{"formula": "LaOsAl4", "sg": "Pmma", "case": "biaxially strained by +1.2% in the (010) plane", "xc": "DFT (r2SCAN)", "volume [Å³/atom]": 19.7}
{"formula": "CaNi2Al", "sg": "P4/mmm", "xc": "r²SCAN+rVV10", "heat of formation [eV atom⁻¹]": -0.21}
{"formula": "C4I2F6Te", "sg": "C2/c", "xc": "r²SCAN+D4", "volume [Å³/atom]": 21.2}
{"formula": "Ga2AlB2As5", "sg": "Cm", "case": "under biaxial strain of +1% in the (010) plane, other dimensions fixed", "xc": "TPSS", "calculated band gap [eV]": 0.54}
{"formula": "Ag2Zn3Ga3", "sg": "R32", "xc": "hybrid DFT (HSE06)", "lowest Γ-point phonon frequency excluding acoustic modes (imaginary reported as negative) [cm^-1]": 53.06}
{"formula": "Si5CSn4", "sg": "R3m", "xc": "PET-OMAD-S (machine-learned potential)", "lowest Γ-point phonon frequency excluding acoustic modes (imaginary reported as negative) [cm^-1]": 36.85}
{"formula": "Al7Sb5As2", "sg": "R3m", "case": "biaxially strained by -2% in the (0001) plane", "xc": "WC", "calculated minimum direct energy gap [eV]": 0.623}
{"formula": "molybdenum(VI) oxide-II", "case": "[100] axis strained uniaxially by -1.5%", "xc": "r²SCAN+rVV10", "strain energy per atom [meV atom⁻¹]": 1.590, "uniaxial tensile stress (negative in compression) [GPa]": -2.645}
{"formula": "MoSnO2", "sg": "P3m1", "xc": "RPA@r²SCAN", "heat of formation [eV atom⁻¹]": -1.19}
{"formula": "Pb2Sn2SeS3", "sg": "Cmmm", "case": "[001] axis strained uniaxially by -0.5%", "xc": "r²SCAN+rVV10+SOC", "volume [Å³/atom]": 25.7}
{"formula": "Li3AgLu4S8", "sg": "P-3m1", "xc": "PET-OMat-S (machine-learned potential)", "C44 [GPa]": 8.85, "polycrystalline Poisson's ratio ν (Hill average)": 0.322, "longitudinal wave speed cL in a polycrystal [km/s]": 3.807, "polycrystalline shear wave velocity [km/s]": 1.953, "elastic Debye temperature θD [K]": 239.3}
{"formula": "CsRbCdNiF6", "sg": "F-43m", "case": "magnetic ordering: ferromagnetic", "xc": "DFT (r2SCAN)", "unit cell dimension a [Å]": 8.552, "mass density [g cm⁻³]": 5.347, "avg. NN distance rNN [Å]": 2.251}
{"formula": "C5H13N3O3", "sg": "P-1", "xc": "rVV10", "remark": "doubtful: the cell isn't fully relaxed", "volume [Å³/atom]": 8.8, "lab value": "volume 9.02 Å³/atom (120 K, diffraction)"}
{"formula": "Sc2SbSe", "sg": "Pmmn", "xc": "optB88-vdW", "calculated band gap [eV]": 0.00}
{"formula": "Ca2Ag2Bi2Se3S3", "sg": "Pm", "xc": "DFT (r2SCAN)", "heat of formation [eV atom⁻¹]": -0.98}
{"formula": "CrV2MoN4", "sg": "P-3m1", "case": "P-3m1 atomic arrangement with 18% mixed pairs", "xc": "PBEsol+DMFT", "long-time d-shell moment in the paramagnet (maximum over sites) [μ_B]": 0.558, "max. instantaneous d moment [μ_B]": 1.954, "mass enhancement factor": 1.442}
{"formula": "BaPdCuGa", "sg": "R3m", "xc": "DFT-PBEsol", "DOS within ~0.2 eV of EF [states/eV per atom]": 0.645, "GH [GPa]": 21.20, "Hill Young's modulus EH [GPa]": 56.60, "C11 [GPa]": 116.7, "C12 [GPa]": 52.72, "C13 [GPa]": 26.71}
{"formula": "SrPdAl", "sg": "P-62m", "xc": "DFT-PBEsol", "DOS within ~0.2 eV of EF [states/eV per atom]": 0.561, "GH [GPa]": 24.48, "Hill Young's modulus EH [GPa]": 65.27, "C11 [GPa]": 84.18, "C12 [GPa]": 49.70, "C13 [GPa]": 53.99}
{"formula": "LaYSc2O6", "sg": "P4/mmm", "xc": "vdW-DF-cx", "average electron effective mass [m₀]": 0.61}
{"formula": "SrScFe4Ge4", "sg": "C2/m", "xc": "DFT-PBEsol", "average of the 16 shortest interatomic distances from the Sc site [Å]": 3.120}
{"formula": "Nb2MoIrO8", "sg": "Imm2", "xc": "PET-OMat-S (machine-learned potential)", "lowest Γ-point phonon frequency excluding acoustic modes (imaginary reported as negative) [cm^-1]": 77.16}
{"formula": "Mg3In2O6", "sg": "R3m", "xc": "GW (G₀W₀@HSE06)", "calculated minimum direct energy gap [eV]": 3.779}
{"formula": "HfSc2Zn3", "sg": "P4/mmm", "xc": "hybrid DFT (HSE06)", "lowest Γ-point phonon frequency excluding acoustic modes (imaginary reported as negative) [cm^-1]": 88.79}
{"formula": "B2PAs", "sg": "P3m1", "case": "biaxially strained by +1.2% in the (0001) plane", "xc": "HSE06@PBE", "calculated band gap [eV]": 1.65}